formula; symmetry; case; functional; remark; result; experimental value
wurtzite CdSe; -; -; MACE-MPA-0 (machine-learned potential); -; V/N 30.3 Å^3/atom; volume = 28.05 Å³/atom (diffraction)
ordered Na₀.₅Li₀.₅NbO₃; R3, #146; neutral Li self-interstitial (Liᵢ), 40-atom simulation cell, with respect to the elemental phases; BLYP; doubtful: it includes the strain energy of another functional's geometry; E_f -0.66 eV; -